Computed values

compound & space group & case & experimental value & functional & result \\
\hline
Na$_2$SrCdSb$_2$ & #26 & - & - & r2SCAN meta-GGA & mean atomic volume 29 Å^3/atom \\
eta-MgZn$_2$ & - & compare: elements & band gap = 0 eV (metallic, no gap) & GGA-PBE & PBE band gap 0.00 eV \\
TiTa$_4$C$_5$ & #139 & - & - & r2SCAN meta-GGA & ΔH$_f$ -0.8 eV per atom \\
BaGa2SiTe6 & P1 & - & - & r²SCAN+rVV10 & mean atomic volume 33 Å^3/atom \\
Sn$_2$(BF$_4$)F$_3$ & #12 & - & - & r²SCAN+rVV10 & net spin moment 0.0 μB per atom \\
K5Co2S6 & Cm & - & - & r2SCAN meta-GGA & mean atomic volume 29 Å^3/atom \\
RbKO & R-3m & - & - & vdW-DF3-opt2 & net spin moment 0.0 μB per atom \\
CH9P2O2N & P1 & - & - & r²SCAN+D4 & net spin moment 0.0 μB per atom \\
Th$_2$Ni$_3$S$_2$ & #11 & - & - & r2SCAN meta-GGA & mean atomic volume 18 Å^3/atom \\
BaSnF6 & R-3 & - & - & GGA-PBE & mean atomic volume 16 Å^3/atom \\
ScFe2Si2 & I4/mmm & - & ScFe2Si2 (Pbcm): volume = 13.44 Å³/atom (diffraction) & GGA-PBE & mean atomic volume 14 Å^3/atom \\
thallous molybdate & #146 & - & - & r²SCANh & net spin moment 0.0 μB per atom \\
tetragonal perovskite sodium metatantalate & - & - & NaTaO3 (perovskite type, Pnma): density = 7.119 g/cm³ (X-ray cell volume) & r2SCAN meta-GGA & density 7.05 g/cc; energy relative to the most stable decomposition products 8 meV atom⁻¹; crystal binding energy relative to isolated atoms 6.40 eV per atom \\
Ca$_3$Ir$_4$Sn$_4$ & #217 & - & - & r2SCAN meta-GGA & net spin moment 0.0 μB per atom \\
KF$_2$ & #123 & - & - & GGA-PBE & net spin moment 0.0 μB per atom \\
potassium tetrafluoromanganate(III) & #15 & - & - & r²SCAN+U & ΔH$_f$ -3.0 eV per atom \\
Na3FeF6 & P21/c & - & - & r²SCAN+U & ΔH$_f$ -2.9 eV per atom \\
Ta$_9$Os$_5$Rh$_2$Ir$_4$ & #82 & - & - & GGA-PBE & net spin moment 0.0 μB per atom \\
thorium oxide difluoride & #6 & - & ThOF2 (phase not stated): formation enthalpy = -1665.2 kJ/mol, or -4.3147 eV/atom (298 K) & r2SCAN meta-GGA & ΔH$_f$ -4.3 eV per atom \\
V3WMn8Al2Si2 & P4/mmm & - & - & GGA-PBEsol & density 7.96 g/cc; electronic density of states at the Fermi level N(E$_F$) 0.67 per eV per atom \\
wurtzite gallium monoarsenide & - & - & GaAs (cubic, F-43m): density = 5.31 g/cm³ (298 K) & r2SCAN meta-GGA & density 5.28 g/cc; energy relative to the most stable decomposition products 12 meV atom⁻¹ \\
PdF2-type nickelous fluoride & - & - & - & r²SCAN+U & net spin moment 0.0 μB per atom \\
anti-Ruddlesden-Popper Ca$_4$Sb$_2$O & - & - & volume = 25.53 Å³/atom (diffraction) & GGA-PBE & mean atomic volume 26 Å^3/atom \\
Bi$_2$MgS$_4$ & #166 & - & - & HSE06+D3 & computed bandgap energy 1.6 eV \\